{"compound": "hexagonal hafnium nitride", "space_group": "P63/mmc", "system": "+1.2% [0001] uniaxial strain", "experiment": "unstrained HfN (Fm-3m): volume 11.53 Å³/atom (diffraction)", "method": "PBEsol", "volume [A^3/atom]": 11.4}
{"compound": "γ-copper(I) bromide", "space_group": "F-43m", "experiment": "bulk modulus 39 GPa (zincblende)", "method": "GFN1-xTB (tight binding)", "bulk modulus [GPa]": 51}
{"compound": "tetragonal Ba2Hf2N3H3", "space_group": "P-4m2", "method": "PBE", "CBM effective mass [m_e]": 0.39}
{"compound": "tetragonal Ca2Ni6P5", "space_group": "I4/mmm", "method": "MACE-MPA-0 (machine-learned potential)", "volume [A^3/atom]": 13.8}
{"compound": "Al4HfZrC5", "space_group": "R3m", "system": "-3% biaxial strain in the (0001) plane", "method": "PBEsol", "lattice strain perpendicular to the (0001) planes [%]": 1.394}
{"compound": "trigonal TiMoAlC", "space_group": "P-3m1", "system": "biaxially strained by +3% in the (0001) plane, cell otherwise fixed", "method": "PBEsol", "calculated VBM–CBM gap [eV]": 0.00}
{"compound": "tetragonal PbSn4Te5", "space_group": "I4/mmm", "system": "+2% [100] uniaxial strain", "method": "PBE", "energy difference ΔE with respect to the unstrained lattice [meV/atom]": 2.089, "applied uniaxial stress (σ > 0 for tension) [GPa]": 0.988}
{"compound": "cubic thallium iodide", "space_group": "Fm-3m", "system": "under biaxial strain of -0.5% in the (001) plane", "experiment": "unstrained TlI (Cmcm): electronic permittivity 7.7 (square of refractive index, labelled sodium D line)", "method": "r²SCAN", "average electronic part of the relative permittivity": 5.148}
{"compound": "orthorhombic HfZrSi2O8", "space_group": "Pmmm", "method": "r²SCAN", "calculated VBM–CBM gap [eV]": 2.48}
{"compound": "trigonal Sn2HgSeTe2", "space_group": "P-3m1", "system": "under biaxial strain of -0.5% in the (0001) plane", "method": "WC", "density of states within about 0.2 eV of the Fermi energy [states/eV per atom]": 0.360}
{"compound": "rhombohedral ordered In0.2Ga0.8As", "space_group": "R3m", "method": "MACE-MPA-0 (machine-learned potential)", "G_VRH [GPa]": 26.95, "E_Hill [GPa]": 69.94, "C11 [GPa]": 101.1, "C12 [GPa]": 38.24, "C13 [GPa]": 31.10, "C33 [GPa]": 115.2}
{"compound": "monoclinic ordered Sn0.75Si0.25O2", "space_group": "P2/m", "method": "r²SCAN", "CBM effective mass [m_e]": 0.25}
{"compound": "orthorhombic Pr3MnSi2", "space_group": "Pnma", "method": "PBE", "cell length a [Å]": 11.97, "unit cell dimension b [Å]": 4.326, "lattice constant c [Å]": 11.73}
{"compound": "monoclinic ordered Pt2Ge0.5Si0.5", "space_group": "C2/m", "method": "PBE", "density of states within about 0.2 eV of the Fermi energy [states/eV per atom]": 0.251}
{"compound": "rhombohedral NaNbN2", "space_group": "R-3m", "system": "under biaxial strain of +3% in the (0001) plane", "method": "WC", "calculated Eg^dir [eV]": 1.127}
{"compound": "orthorhombic Pd2NiSi6", "space_group": "Immm", "system": "same cell size and shape as Co2NiSi6", "method": "LDA", "average nearest-neighbor distance [Å]": 2.232, "average distance from the Pd site to its 8 nearest neighbors [Å]": 2.337}
{"compound": "tetragonal Mn2FeNi", "space_group": "P4/mmm", "method": "PBEsol", "net spin moment [μB per atom]": 1.86}
{"compound": "rhombohedral ordered GaSe0.5S0.5", "space_group": "R3m", "method": "PBE", "hole effective mass (harmonic mean over directions) [m_e]": 0.309}
{"compound": "cotunnite (lead chloride)", "system": "under biaxial strain of +2.4% in the (010) plane", "experiment": "unstrained PbCl2 (orthorhombic, Pnma): band gap 4.88 eV (298 K)", "method": "HSE06@PBE", "remark": "doubtful: the k-points may have missed a band edge, or a crossing of bands", "calculated VBM–CBM gap [eV]": 4.83}
{"compound": "rhombohedral BaCaF2Cl2", "space_group": "R3m", "method": "PBE+D3", "CBM effective mass [m_e]": 0.53}
{"compound": "triclinic ordered Hf0.75Zr0.25O2", "space_group": "P1", "method": "PBE", "transverse acoustic velocity vT in polycrystalline form [km/s]": 3.348, "Debye temperature (elastic) [K]": 492.4}
{"compound": "cubic CuPt7", "space_group": "Fm-3m", "system": "-0.5% [110] uniaxial strain", "experiment": "unstrained CuPt7 (Fm-3m): volume 14.77 Å³/atom (diffraction)", "method": "PBEsol", "volume [A^3/atom]": 14.6}
{"compound": "w-boron nitride", "space_group": "P63mc", "system": "biaxially strained by +1.5% in the (10-10) plane, cell otherwise fixed", "method": "PBEsol", "average nearest-neighbor distance [Å]": 1.564, "minimum distance from N to its nearest neighbors [Å]": 1.564, "d_max from N to its first coordination shell [Å]": 1.599}
{"compound": "CsKSnF6", "space_group": "P3m1", "method": "SevenNet-l3i5 (machine-learned potential)", "frequency of the lowest Γ-point optical mode (negative values denote imaginary frequencies) [1/cm]": -30.92}
{"compound": "ordered W0.5Mo0.5S2", "system": "nanosheet, same cell size and shape as WMoSe4", "method": "PBE", "electron affinity [eV]": 4.77}
{"compound": "orthorhombic ordered Mg0.25Zn0.75O", "space_group": "Amm2", "experiment": "Mg0.25Zn0.75O (alloy, P63mc): band gap 3.83 eV (film, optical absorption)", "method": "PBE", "calculated Eg^dir [eV]": 1.263}
{"compound": "CaCoO2", "space_group": "P4/mmm", "system": "+0.8% uniaxial strain along [100]", "method": "SevenNet-l3i5 (machine-learned potential)", "energy difference ΔE with respect to the unstrained lattice [meV/atom]": 0.137, "applied uniaxial stress (σ > 0 for tension) [GPa]": 0.466}
{"compound": "rhombohedral Bi3AlO6", "space_group": "R3", "method": "LDA", "volume [A^3/atom]": 13.9}
{"compound": "rhombohedral MgInAlO4", "space_group": "R3m", "system": "at p = 3 GPa", "method": "RPBE", "hole effective mass (harmonic mean over directions) [m_e]": 2.563}
{"compound": "rhombohedral MgNi3O4", "space_group": "R-3m", "system": "under biaxial strain of -1.2% in the (11-20) plane", "method": "rigid-ion Morse (force field)", "volume [A^3/atom]": 9.1}
{"compound": "CuPt-ordered InGaP2", "space_group": "R3m", "system": "-1.5% biaxial strain in the (0001) plane", "method": "LDA", "hole effective mass (harmonic mean over directions) [m_e]": 0.174, "energy difference ΔE with respect to the unstrained lattice [meV/atom]": 5.677, "average in-plane stress (tensile positive) [GPa]": -2.630}
{"compound": "Ge3STe2", "space_group": "P-3m1", "method": "PET-OMAD-S (machine-learned potential)", "C44 [GPa]": 52.82}